Calculated properties

MgZnBe₄N₄ (magnesium zinc beryllium nitride) (R3̄m) by DFT (PBE) -> density 3.61 g cm⁻³, signed distance to the hull of all other phases (positive above) 69 meV atom⁻¹, cohesive energy Ec 4.66 eV/atom
LiMn₃Co₃P₄ (lithium manganese cobalt phosphide) (P6̄m2) by DFT (r2SCAN) -> maximum on-site magnetic moment 2.91 μB, magnetisation μ0M 0.00 T, unsigned degree of spin polarisation at EF 0.0 %, energetic preference for ferromagnetism over the lowest-lying alternative ordering -63.8 meV per magnetic atom
BaNiSn₃ intermetallic (I4mm) by DFT (r2SCAN) -> V/N 25.6 Å3/atom
SrBiO2I (Cmcm) by r²SCAN+rVV10 -> density 6.66 g cm⁻³, signed distance to the hull of all other phases (positive above) -102 meV atom⁻¹, cohesive energy Ec 4.39 eV/atom
NaGaMo₂O₈ (sodium gallium molybdenum oxide) (P3̄m1) by DFT (r2SCAN) -> density 3.97 g cm⁻³, cohesive energy Ec 5.28 eV/atom
Gd₂Pd₅S₈ (gadolinium palladium sulfide) (P4̄m2) by DFT (r2SCAN) -> V/N 19.6 Å3/atom
EuIr2Si2 (P4/nmm) by DFT (r2SCAN) -> V/N 17.1 Å3/atom; vs expt.: EuIr2Si2 (I4/mmm): volume = 16.78 Å³/atom (diffraction)
NaAgMoO4 (C2/m) by DFT (r2SCAN) -> elastic shear modulus 19.2 GPa, modulus of elasticity 51 GPa